First-principles data

formula; symmetry; theory; lattice constant a [Å]; lattice constant b [Å]; lattice constant c [Å]; density [g/cm³]; mean distance to the nearest neighbour [Å]; shortest distance from Ti to its first shell of neighbours [Å]; experimental value
orthorhombic PtTiSi; Pnma, orthorhombic; r²SCAN; 6.354; 3.796; 7.351; 10.15; 2.470; 2.635; a = 6.335, b = 3.801, c = 7.336 Å (powder XRD, on the paper's own axes)